{"compound": "InLiO2", "space_group": "R-3m", "method": "MS2", "remark": "doubtful: it includes the strain energy of another functional's geometry", "formation energy [eV per atom]": -1.76}
{"compound": "MnVHf", "space_group": "Imma", "method": "PBE", "volume [Å³ per atom]": 15.2}
{"compound": "WO2F", "space_group": "P4/mmm", "method": "LDA", "lattice constant a [Å]": 3.770, "lattice constant c [Å]": 3.978, "density [g/cm³]": 6.895, "mean distance to the nearest neighbour [Å]": 1.911}
{"compound": "ZnSnMg4O6", "space_group": "P2/m", "method": "PBEsol", "mean electron effective mass [electron masses]": 0.53}
{"compound": "Zn7Au4Gd3", "space_group": "Immm", "method": "PBE+U", "lattice constant a [Å]": 4.394, "lattice constant b [Å]": 9.491, "lattice constant c [Å]": 12.96}
{"compound": "Ge2CO2", "system": "nanosheet, -1.5% biaxial strain in its plane", "method": "PBE0@PBE", "electron affinity [eV]": 4.88}
{"compound": "rock-salt CrN", "space_group": "Fm-3m", "observed": "volume = 8.92 Å³/atom (diffraction)", "method": "PBE", "remark": "not the ground state; doubtful", "volume [Å³ per atom]": 9.0}
{"compound": "Hf3Ge3N8", "space_group": "R3", "method": "rev-vdW-DF2", "calculated band gap [eV]": 1.10}